With PBEsol, we obtain for SrCa2Ga4 [Immm] (remark: doubtful: the k-mesh, or the interpolation on it, may be too coarse; without LO-TO splitting) a highest optical phonon frequency at Γ of 213 cm^-1.
Calculations on CoB [Pnma] with PBEsol (remark: without LO-TO splitting) yield a highest optical phonon frequency at Γ of 721 cm^-1.
With r²SCAN+D3(BJ), we obtain for methane [No. 217] (under 2 GPa pressure) (remark: without LO-TO splitting) a highest optical phonon frequency at Γ of 3181 cm^-1.
Calculations on ordered Si0.5Ge0.5 [No. 44] with Tersoff (force field) (remark: without LO-TO splitting) yield a highest optical phonon frequency at Γ of 513 cm^-1. As measured, Si0.5Ge0.5 (diamond-type random alloy, Fd-3m) has a highest zone-centre phonon of 490 cm⁻¹ (film, 300 K, Raman scattering).
Calculations on Ba2AuIn3 [Cm] (+3% biaxial strain in the (001) plane) with CHGNet 0.3.0 (machine-learned potential) (remark: without LO-TO splitting) yield a highest optical phonon frequency at Γ of 69 cm^-1.
Calculations on manganese aluminum [No. 221] with HSE06 (remark: without LO-TO splitting) yield a highest optical phonon frequency at Γ of 282 cm^-1.
With PBEsol, we obtain for MgCdHg4Te6 (magnesium cadmium mercury telluride) [No. 156] (remark: without LO-TO splitting) a highest optical phonon frequency at Γ of 253 cm^-1.
Calculations on PbSe2 [Pa-3] with r2SCAN (remark: without LO-TO splitting) yield a highest optical phonon frequency at Γ of 270 cm^-1.
Calculations on TiRh2In [Fm-3m] with PBEsol+D3(BJ)-ATM (remark: without LO-TO splitting) yield a highest optical phonon frequency at Γ of 214 cm^-1.
With PBEsol, we obtain for Gd2AsO2 [I4/mmm] (remark: without LO-TO splitting) a highest optical phonon frequency at Γ of 536 cm^-1.
Calculations on beta′-molybdenum trioxide (under +6.75% shear between [010] and [001]) with PBEsol (remark: without LO-TO splitting) yield a highest optical phonon frequency at Γ of 1009 cm^-1. In experiments on unstrained MoO3 (Pnma), the highest zone-centre phonon is 996 cm⁻¹ (298 K, b_u Mo-O1 stretch, infrared spectroscopy).
Calculations on rock-salt tin telluride with LDA (remark: doubtful; without LO-TO splitting) yield a highest optical phonon frequency at Γ of 17 cm^-1. Experimentally, it has a zone-centre TO phonon of 3.2 meV (rock salt, 4 K).
Calculations on SrAuIn2Ge [I4mm] (+1% uniaxial strain along [110]) with PET-OMat-S (machine-learned potential) (remark: without LO-TO splitting) yield a highest optical phonon frequency at Γ of 181 cm^-1.
Calculations on Ca3ZnO4 (calcium zinc oxide) [No. 65] (-2.4% [001] uniaxial strain, lateral dimensions fixed) with PBEsol (remark: without LO-TO splitting) yield a highest optical phonon frequency at Γ of 531 cm^-1.
With r2SCAN, we obtain for Sr2AsBr [No. 166] ((0001) plane strained biaxially by +3.6%) (remark: without LO-TO splitting) a highest optical phonon frequency at Γ of 146 cm^-1.
Calculations on LiO8 (lithium oxide) [No. 8] (under +4.5% shear between [010] and [100]) with r2SCAN (remark: doubtful: the cells may differ in a second way, such as a distortion that only some of them made, so their differences needn't come from the stated change; without LO-TO splitting) yield a highest optical phonon frequency at Γ of 1539 cm^-1.